HP1-SiS₂ / DSH / calculated band-gap energy 5.2 eV
CsAuZrF6 (space group C2) / DFT-PBEsol / calculated band-gap energy 1.8 eV
Al₆P₂AsSb₃ (space group #156) / GW (G₀W₀@r²SCAN) / calculated band-gap energy 1.2 eV
Y₂Se₃ (space group #15) / PBEsol0 / calculated band-gap energy 2.8 eV
BaTiO₃ (space group #148) / PBEsol+DMFT / calculated band-gap energy 4.8 eV [lab value: BaTiO3 (perovskite, P4mm): band gap = 3.3 eV (approximate)]
LaBi2O4Br (space group P4/mmm), +0.8% uniaxial strain along [100] / r²SCAN+D3(BJ)-ATM / calculated band-gap energy 1.5 eV
IrCoCuAl (space group #216) / HISS / calculated band-gap energy 0.0 eV
BiSeI (space group #186) / HSE06+D3 / calculated band-gap energy 2.1 eV [lab value: BiSeI (Pnma): band gap = 1.3 eV (experimental value quoted from Springer Materials)]
Sr3BiBr3 (space group Pm-3m) / DFT-HSE06 / calculated band-gap energy 2.2 eV
Al2Se3 (space group Imm2) / SOGGA / calculated band-gap energy 1.3 eV [lab value: Al2Se3 (defect wurtzite, P63mc): band gap = 3.1 eV (300 K)]
CaLaNiCu (space group #38), -4.5% [001] uniaxial strain / DFT-PBEsol / calculated band-gap energy 0.0 eV
Ba₃Sc₂Cu₂O₅S₂ (space group #139), -1.5% [001] uniaxial strain / vdW-DF-C09 / calculated band-gap energy 1.9 eV [lab value: unstrained Ba3Sc2Cu2O5S2 (I4/mmm): band gap = 3.24 eV (powder, diffuse reflectance)]
RbKS5 (space group Cm), at 1.5 GPa / DFT-r2SCAN / calculated band-gap energy 1.7 eV
Ba₄SeTe₃ (space group #65), -0.8% isotropic strain within the (001) plane / DFT (LDA) / calculated band-gap energy 1.5 eV
Cs₂CdS₂ (space group #72), +1.6% isotropic strain within the (010) plane / r²SCAN50 / calculated band-gap energy 5.6 eV
Co2Fe (space group C2/c), +2.4% uniaxial strain along [010], other dimensions held / PBEsol+DMFT / calculated band-gap energy 0.0 eV
SrAgPO4 (space group Cmcm) / Hartree-Fock / calculated band-gap energy 12.4 eV
MgMoN₂ (space group #194), (101̄0) in-plane biaxial strain of +4.5%, no out-of-plane cell relaxation / r²SCAN+D3(BJ) / calculated band-gap energy 0.8 eV
InAlS3 (space group R3m) / HSE06+D3(BJ) / calculated band-gap energy 2.8 eV
Ag2CdSiS4 (space group Pmn21), +2.4% shear strain between [010] and [100] / GLLB-SC / calculated band-gap energy 2.4 eV [lab value: unstrained Ag2CdSiS4 (Pmn21): band gap = 2.56 eV (powder, diffuse reflectance)]
CuAuAg₄ (space group #12) / DFT-HSE06 / calculated band-gap energy 0.0 eV
Mo2AlSb3 (space group P-4m2) / optB86b-vdW+SOC / calculated band-gap energy 0.0 eV
CsAcF₄ (space group #123), +3% [001] uniaxial strain / HSEsol / calculated band-gap energy 7.8 eV
SrYAu₂Zn₂ (space group #12) / AM05 / calculated band-gap energy 0.0 eV
TaNbC (space group #69) / DFT-HSE06 / calculated band-gap energy 0.0 eV
Ga₃InN₃As (space group #156) / r²SCAN+SOC / calculated band-gap energy 0.0 eV
ZrTiAs (space group #139), pressure: 5 GPa / DFT-HSE06 / calculated band-gap energy 0.0 eV
zincblende CoN, -4.5% [110] uniaxial strain / optB88-vdW / calculated band-gap energy 0.0 eV
Cs₂KRbAu₄Se₄ (space group #44), -2% [100] uniaxial strain / HISS / calculated band-gap energy 2.8 eV
LaRu2RhB2 (space group Cmmm), on the lattice of YRu2RhB2 / DFT-HSE06 / calculated band-gap energy 0.0 eV
Sr2MnO2Cl2 (space group I4/mmm), +1.6% uniaxial strain along [001] / DFT-PBEsol / calculated band-gap energy 0.0 eV
NiZrF₆ (space group #225), -0.75% isotropic strain within the (001) plane / PBE0-1/3 / calculated band-gap energy 9.0 eV